HSE06+BSE gives Na2TlPS4 [I-42m] a binding energy of the lowest direct exciton of 0.736 eV and a refractive index at 589 nm with excitons of 2.469.

HSE06+BSE predicts that Zr2TiBa3O9 [P-3m1] has a binding energy of the lowest direct exciton of 0.549 eV and a refractive index at 589 nm with excitons of 2.343.

HSE06+BSE predicts that SiI4 [I-42m] has a binding energy of the lowest direct exciton of 1.545 eV and an energy of the lowest bright exciton of 3.013 eV.

HSE06+BSE predicts that WNa2O4 [I-42m] has a binding energy of the lowest direct exciton of 3.455 eV, an energy of the lowest bright exciton of 3.343 eV and a refractive index at 589 nm with excitons of 1.638. In experiments on WNa2O4 (Fd-3m), the refractive index is 1.679 (powder, at 589 nm, grain immersion).

HSE06+BSE predicts that TiCdLiNaO4 [I-4] ((001) in-plane biaxial strain of -1.5%) has a binding energy of the lowest direct exciton of 0.758 eV, an energy of the lowest bright exciton of 4.462 eV and a refractive index at 589 nm with excitons of 1.988.

HSE06+BSE gives geikielite (TiMgO3) (-1.5% strain applied along the [0001] axis) a binding energy of the lowest direct exciton of 0.924 eV, an energy of the lowest bright exciton of 4.386 eV and a refractive index at 589 nm with excitons of 2.243. Experimentally, unstrained TiMgO3 (geikielite (hexagonal), R-3) has a refractive index of 2.19 (mean index).

HSE06+BSE gives NbAlPbSrO6 [F-43m] a binding energy of the lowest direct exciton of 0.587 eV and a refractive index at 589 nm with excitons of 2.487.

HSE06+BSE predicts that BaB2ZrO6 [R-3] has a binding energy of the lowest direct exciton of 1.029 eV, an energy of the lowest bright exciton of 5.424 eV and a refractive index at 589 nm with excitons of 1.921.